When CrB-type TaB is calculated with r2SCAN, the mass per unit volume is 14.14 g/cm³, the mean nearest-neighbour distance is 2.143 angstrom, the length of lattice vector a is 3.281 angstrom, the b-axis length is 8.694 angstrom, the lattice parameter c is 3.157 angstrom and the average nearest-neighbor distance at the 7-coordinate Ta site is 2.427 angstrom. Experiment gives it a density of 14.29 g/cm³ (orthorhombic, X-ray density) and a = 3.28, b = 8.67, c = 3.15 Å (polycrystal, X-ray diffraction, on the paper's own axes).
When Ti4GeC2P (P-6m2) is calculated with r2SCAN, the mass per unit volume is 5.106 g/cm³, the mean nearest-neighbour distance is 2.262 angstrom, the length of lattice vector a is 3.140 angstrom, the lattice parameter c is 12.15 angstrom and the average nearest-neighbor distance at the 3-coordinate Ti site is 2.149 angstrom.
We ran PBEsol on Hf3ZrO8 (I-42m) and found that its mass per unit volume is 9.610 g/cm³, its mean nearest-neighbour distance is 2.059 angstrom, its length of lattice vector a is 5.036 angstrom, its lattice parameter c is 10.29 angstrom, its average bond length from Hf to its 4 closest atoms is 2.058 angstrom and its average bond length from Zr to its 4 closest atoms is 2.076 angstrom.
We ran r2SCAN on ZnPbSb2 (I-42d) and found that its mass per unit volume is 6.495 g/cm³, its mean nearest-neighbour distance is 2.715 angstrom, its length of lattice vector a is 6.391 angstrom, its lattice parameter c is 12.92 angstrom and its average bond length from Pb to its 4 closest atoms is 2.923 angstrom.
We ran PBEsol on La3EuPo4 (Pm-3m) and found that its mass per unit volume is 8.325 g/cm³, its mean nearest-neighbour distance is 3.272 angstrom, its length of lattice vector a is 6.543 angstrom, its average bond length from Eu to its 6 closest atoms is 3.272 angstrom and its average bond length from La to its 6 closest atoms is 3.272 angstrom.
We ran r2SCAN+D3(BJ) on VF5 (Cc) (at p = 0.5 GPa) and found that its mass per unit volume is 3.021 g/cm³, its mean nearest-neighbour distance is 1.720 angstrom and its longest F–X distance (X = first-shell neighbor) is 1.734 angstrom.
We ran PBEsol on HfZrMn4 (F-43m) (+0.5% uniaxial strain along [110]) and found that its mass per unit volume is 9.862 g/cm³, its mean nearest-neighbour distance is 2.576 angstrom, its min. Zr–1NN distance is 2.856 angstrom, its longest Zr–X distance (X = first-shell neighbor) is 2.996 angstrom and its mean lateral strain ε_lat is -0.186 %.
When Sn4C3Ge (I-42m) is calculated with r2SCAN, the mass per unit volume is 6.450 g/cm³, the mean nearest-neighbour distance is 2.257 angstrom, the length of lattice vector a is 5.338 angstrom, the lattice parameter c is 10.54 angstrom and the average nearest-neighbor distance at the 3-coordinate Sn site is 2.239 angstrom.